1. Ga5 La3 O14 Sn1 (P321, #150): r2SCAN meta-GGA V/N 13.4 Å³/atom [expt.: volume = 13.19 Å³/atom (diffraction)]
2. Bi2 Pr1 Zn3 (P-3m1, #164), +3.6% biaxial strain in (0001), no Poisson relaxation: r2SCAN meta-GGA net magnetization 0.42 μB per atom
3. C6H6IP (P2_1/m, #11), under 2 GPa pressure: HSE06+D3 distance from P to its farthest first-shell neighbor 1.721 Å, ΔV/V0 -17.40 %
4. bromoform (CHBr3) (P63), at 8 GPa: mBEEF (remark: doubtful) orientationally averaged effective hole mass (harmonic average) 0.873 m0